Calculations on GaV₄S₈ in F4̄3m, cubic with SCAN yield a spin moment of V of 1.15 μB. Experiment gives GaV4S8 (R3m) an ordered moment of 0.3 μB (for V, the larger of two sites' moments, at 1.5 K, by neutron diffraction, on a powder).